Simulation summary

BaNi<sub>2</sub>V<sub>2</sub>O<sub>8</sub> (barium nickel vanadate) (R-3), pH: 8 by a Pourbaix diagram (r²SCAN, with tabulated energies of ions and oxides) => ΔG<sub>pbx</sub> (pH 8, 0.9 V) 0.01 eV/atom, mole fraction of constituent elements other than O and H leached or evolved as gas at 0.9 V, pH 8 20 %, Pilling–Bedworth ratio for the O-containing solids formed at pH 8 and 0.9 V 0.8